{"formula": "Li2RhGa", "sg": "F-43m", "case": "-1.2% biaxial strain in the (001) plane", "xc": "MACE-MPA-0 (machine-learned potential)", "volume [Å³ per atom]": 13.4, "observed": "unstrained Li2RhGa (F-43m): volume = 13.72 Å³/atom (diffraction)"}
{"formula": "V8CrMo3", "sg": "C2/m", "xc": "DFT-r2SCAN", "volume [Å³ per atom]": 13.7}
{"formula": "VAu4", "sg": "C2/m", "xc": "DFT-HSE06", "volume [Å³ per atom]": 17.2}
{"formula": "K3Ba6Bi2SbO3", "sg": "C2/m", "xc": "DFT-r2SCAN", "volume [Å³ per atom]": 31.2}
{"formula": "arsenic monosulfide", "sg": "P63mc", "xc": "SCAN+rVV10", "volume [Å³ per atom]": 23.5, "observed": "AsS (P21/c): volume = 24.96 Å³/atom (293 K, diffraction)"}
{"formula": "La3SnN2", "sg": "I4/mmm", "xc": "DFT-PBEsol", "volume [Å³ per atom]": 23.8}
{"formula": "AsOFCl2", "sg": "P21/c", "xc": "rev-vdW-DF2", "volume [Å³ per atom]": 22.8}
{"formula": "Y4GeBiSe2", "sg": "Imma", "case": "Imma order with 46% unlike pairs", "xc": "DFT-PBEsol", "volume [Å³ per atom]": 25.3}
{"formula": "Ag12Sn2BiPb", "sg": "I4/mmm", "xc": "DFT-r2SCAN", "volume [Å³ per atom]": 19.5}
{"formula": "LaLuCu2O6", "sg": "R32", "case": "at 4 GPa", "xc": "MACE-MPA-0 (machine-learned potential)", "volume [Å³ per atom]": 11.0}
{"formula": "NaAgTa2N4", "sg": "C2", "case": "C2 order", "xc": "DFT-PBEsol", "remark": "doubtful: it relaxed to a cell whose proportions differ from the given one's by over 8%", "volume [Å³ per atom]": 14.9}
{"formula": "Sr3Zr2O7", "sg": "I4/mmm", "xc": "MACE-MPA-0 (machine-learned potential)", "volume [Å³ per atom]": 15.5}
{"formula": "Hf10PdPt", "sg": "C2/m", "xc": "DFT-PBEsol", "volume [Å³ per atom]": 20.0}
{"formula": "Heusler TiFe2Sn", "sg": "Fm-3m", "xc": "SCAN", "volume [Å³ per atom]": 13.4, "observed": "volume = 14.01 Å³/atom (diffraction)"}
{"formula": "NbCu3Al", "sg": "Cmcm", "xc": "DFT-r2SCAN", "volume [Å³ per atom]": 13.4}
{"formula": "BaCaTi2O6", "sg": "Cm", "xc": "DFT-PBEsol", "remark": "doubtful: it relaxed to a cell whose proportions differ from the given one's by over 8%", "volume [Å³ per atom]": 12.1}